{"formula": "strontium titanate (SrTiO₃)", "sg": "P4mm", "xc": "SCAN", "volume [Å³ per atom]": 12, "experiment": "SrTiO3 (Pm-3m): volume = 11.91 Å³/atom (diffraction)"}
{"formula": "RuHfPb₂O₆", "sg": "P4/mmm", "xc": "PBE", "volume [Å³ per atom]": 14}
{"formula": "Al₂CS", "sg": "R3m", "xc": "PBE", "volume [Å³ per atom]": 16}
{"formula": "Hg₅CdTe₆", "sg": "Pm", "xc": "AM05", "volume [Å³ per atom]": 35}
{"formula": "CsCl-type AgMg", "xc": "r2SCAN", "volume [Å³ per atom]": 18, "experiment": "volume = 16.85 Å³/atom (diffraction)"}
{"formula": "PbZnO₂", "sg": "P4mm", "xc": "rev-vdW-DF2", "volume [Å³ per atom]": 16}
{"formula": "TaBiPb₂O₆", "sg": "R3̄", "xc": "r2SCAN", "volume [Å³ per atom]": 15}
{"formula": "BiPb", "sg": "C2/m", "case": "+0.5% uniaxial strain along [100]", "xc": "PET-OMAD-S (machine-learned potential)", "remark": "doubtful: it relaxed to a cell whose proportions differ from the given one's by over 8%", "volume [Å³ per atom]": 33}
{"formula": "MgHgPb₃Te₅", "sg": "R3m", "xc": "MACE-MPA-0 (machine-learned potential)", "volume [Å³ per atom]": 32}
{"formula": "InGa2AlS6", "sg": "R3", "xc": "MACE-MPA-0 (machine-learned potential)", "volume [Å³ per atom]": 20}
{"formula": "Fe₂LaP₂", "sg": "I4/mmm", "xc": "PBE", "volume [Å³ per atom]": 16}
{"formula": "CoRh", "sg": "Pm3̄m", "xc": "PBE", "volume [Å³ per atom]": 13}
{"formula": "Sc₂GeSiO₇", "sg": "Cm", "case": "-3% biaxial strain in the (001) plane", "xc": "rigid-ion Morse (force field)", "volume [Å³ per atom]": 12}
{"formula": "ordered Ga₀.₂₅Al₀.₇₅N", "sg": "Cm", "case": "Cm order", "xc": "PET-OMat-S (machine-learned potential)", "volume [Å³ per atom]": 11}
{"formula": "MnZn₂As₂O₉", "sg": "I4cm", "xc": "PBE+U", "volume [Å³ per atom]": 15}
{"formula": "silica (SiO₂)", "sg": "Ima2", "xc": "PBEsol", "volume [Å³ per atom]": 18, "experiment": "SiO2 (P3121): volume = 12.62 Å³/atom (diffraction)"}